Computed values

| crystal | space group | system | method | remark | highest phonon wavenumber at q = 0 (without LO–TO splitting) [cm⁻¹] | measured |
|---|---|---|---|---|---|---|
| tetragonal Na2MgPbSe4 | I-4, no. 82 | under 1 GPa | BEEF-vdW | without LO-TO splitting | 291 | - |
| orthorhombic Sr2Ru4Ge2AsP | Amm2, no. 38 | - | DFT-PBEsol | without LO-TO splitting | 383 | - |
| NaAgC2 | P4/mmm | - | MACE-MPA-0 (machine-learned potential) | without LO-TO splitting | 1930 | highest zone-centre phonon = 1965 cm⁻¹ (powder, Raman) |
| BaMgCuAs2 | I-4m2 | - | DFT-PBEsol | without LO-TO splitting | 298 | - |
| rhombohedral CsIrTe2 | R-3m, no. 166 | +0.75% [0001] uniaxial strain | DFT-PBEsol | without LO-TO splitting | 176 | - |
| orthorhombic Nb3MoRu2 | Cmmm, no. 65 | - | DFT-r2SCAN | without LO-TO splitting | 252 | - |
| monoclinic Cu2CdSiSTe2Se | Cm, no. 8 | shear strain of +1.2% between the [100] and [010] directions | DFT-r2SCAN | without LO-TO splitting | 435 | - |
| rhombohedral FrKBr2 | R-3m, no. 166 | - | PET-MAD-S 1.6 (machine-learned potential) | without LO-TO splitting | 107 | - |
| tetragonal CaPdRhP2 | I-4m2, no. 119 | - | DFT-PBEsol | without LO-TO splitting | 445 | - |
| orthorhombic Sr2Ag | Pnnm, no. 58 | - | PET-OMat-S (machine-learned potential) | without LO-TO splitting | 125 | - |
| orthorhombic Rb2VCl3F | Immm, no. 71 | - | CHGNet 0.3.0 (machine-learned potential) | not the ground state; without LO-TO splitting | 311 | - |
| trigonal InGeAsS | P3m1, no. 156 | - | PET-OMAD-S+D3(BJ) (machine-learned potential) | without LO-TO splitting | 287 | - |
| monoclinic Cd4S2SeTe | Cm, no. 8 | - | Stillinger-Weber (force field) | without LO-TO splitting | 361 | - |
| rhombohedral Hg2Zn2Se3Te | R3m, no. 160 | - | DFT-r2SCAN | without LO-TO splitting | 220 | - |
| rhombohedral Ga4PAs2Sb | R3m, no. 160 | - | PET-OMat-S (machine-learned potential) | without LO-TO splitting | 336 | - |
| cubic Sr2BiTaO6 | Fm-3m, no. 225 | - | DFT-HSE06 | without LO-TO splitting | 857 | - |